First-principles data

According to r²SCAN, indium-site lead (Pb_In) (site 6 of 6) in In₆GaAs₇ in Cm, #8 (sublattice concentration 1/18) has an a-axis lattice constant of 7.442 Å, a lattice constant b of 4.298 Å, a unit-cell edge length c of 24.64 Å, an average distance from the impurity site to the 4 nearest atoms of 2.756 Å and a lattice volume change on a per-atom basis of 1.183 %.

According to PBEsol, BaSrGeS₄ in P2₁/m, #11 has a Hill-averaged shear modulus GH of 14.71 GPa, a VRH Young's modulus of 38.83 GPa and a Voigt-Reuss-Hill Poisson ratio ν_VRH of 0.320.

At the PBEsol level, Zn substituting for Pt in L12 Pt3Sn in Pm-3m (1 in 24) shows a density of states within about 0.4 eV of the Fermi energy of 0.324 states/eV per atom.

According to HSE06+D3(BJ), a neutral selenium vacancy (V_Se) (site 2 of 4) in InBi₄Se₇ in P3̄m1, #164 (relative to the pure elements, supercell of 36 atoms) (remark: doubtful: it includes the strain energy of another functional's geometry) has an E_form of 1.47 eV.

According to r2SCAN+D3(BJ)-ATM, Zn₃V₂O₈ in R3̄m, #166 has a mean high-frequency relative permittivity of 4.448, a long-wavelength index of refraction (isotropic average) of 2.109 and a birefringence n∥ − n⊥ relative to the optic axis of 0.044.

According to PBEsol, Sc₅SiS₄ in I4/m, #87 has a volume of 17.6 A^3/atom.

At the TM level, Cd substituting for Ga in Nb2GaC MAX phase in P63/mmc (1 in 8) (remark: doubtful: it includes the strain energy of another functional's geometry) shows a ΔE_sub of 1.17 eV.

At the r²SCAN level, gallium-site iron (Fe_Ga) (3-fold site) in Sr₆Ga₅N in R3̄c, #167 (sublattice concentration 1/10) shows a density of states within about 0.4 eV of the Fermi energy of 0.366 states/eV per atom, a spin polarisation in the vicinity of the Fermi level of -26.63 %, a total magnetization of the cell of 1.166 μB and a maximum site-projected spin moment of 3.021 μB.

According to TM, tin-site tellurium (Te_Sn) in antiperovskite Sr₃SnO in Pm3̄m, #221 (sublattice concentration 1/8) (remark: doubtful: it includes the strain energy of another functional's geometry) has a ΔE_sub of -0.41 eV.

At the r²SCAN level, ordered PbSe₀.₈Te₀.₂(100) in Immm, #71 (8.7 Å thick film) shows a surface formation energy of 0.29 J m⁻².

According to LDA, In₂AlN₂P in Imm2, #44 (remark: doubtful: it includes the strain energy of another functional's geometry) has a formation enthalpy of -0.25 eV atom⁻¹.

According to r²SCAN, Sb substituting for Ge in CaMgGe in P4/nmm (1 in 8) has an a-axis lattice constant of 4.424 Å, a unit-cell edge length c of 7.365 Å, an average distance from the impurity site to the 9 nearest atoms of 3.126 Å and a lattice volume change on a per-atom basis of 1.820 %.

According to mTASK, magnesium-site antimony (Sb_Mg) in Rb₃MgH₅ in I4/mcm, #140 (sublattice concentration 1/4) has a total magnetization of the cell of 1.01 μB and a maximum site-projected spin moment of 0.286 μB.

According to PBEsol+DMFT, TiCoGa₂ in Cmcm, #63 has a max. long-lived d moment (PM state) of 0.116 μB, a maximum short-time (τ = 0) d-shell moment of 1.623 μB and a quasiparticle mass enhancement 1/Z of 1.264.

At the r²SCAN level, Nb substituting for V in L10 VIr in P4/mmm (1 in 16) shows a density of states within about 0.4 eV of the Fermi energy of 0.988 states/eV per atom.

According to PBEsol, palladium-site lutetium (Lu_Pd) (site 1 of 2) in TiAl3-type Pd₃In in I4/mmm, #139 (sublattice concentration 1/24) has an a-axis lattice constant of 4.106 Å, a unit-cell edge length c of 7.543 Å, an average distance from the impurity site to the 12 nearest atoms of 2.860 Å and a lattice volume change on a per-atom basis of 1.594 %.

According to HSE06, magnesium-site selenium (Se_Mg) in orthorhombic MgGeN₂ (sublattice concentration 1/8) has a theoretical width of the largest electronic gap close to EF of 2.742 eV and a theoretical occupied-unoccupied gap of 2.742 eV. Experimentally, MgGeN2 (Pna21) has a band gap of 4.28 eV (film, optical transmittance).

According to r²SCAN, a neutral Ti vacancy in a sheet of Ti2ZrMoTe8 (24-atom cell) (remark: not the ground state) has an electron work function of 5.32 eV.

At the r²SCAN level, a neutral iridium vacancy (V_Ir) in Ir₂AuZn₄ in Cmmm, #65 (relative to the pure elements, supercell of 28 atoms) shows an E_form of 1.20 eV.

At the r²SCAN level, Pd8TaIn7 in Cmmm (middle pair) (remark: doubtful) shows an E(pair) − E(isolated defects) of -0.189 eV.

At the r2SCANh level, Ca₃Mg₆Sb₂PAs₃ in P31m, #157 shows a theoretical VBM–CBM gap of 1.96 eV.

According to LDA, a sheet of PtOF2 in Pca21 (1 layer) has a theoretical min. direct gap of 0.599 eV.

According to r²SCAN, Hf₆PtTe₂ in P31m, #157 has a density of states within about 0.4 eV of the Fermi energy of 0.535 states/eV per atom.

At the optPBE-vdW level, Mn substituting for Co (site 2 of 9) in Ru4IrCo9 in P3m1 (2.78% Mn) (remark: doubtful) shows a density of states within about 0.4 eV of the Fermi energy of 1.167 states/eV per atom, a spin polarisation in the vicinity of the Fermi level of -14.74 %, a total magnetization of the cell of 42.7 μB and a maximum site-projected spin moment of 2.328 μB.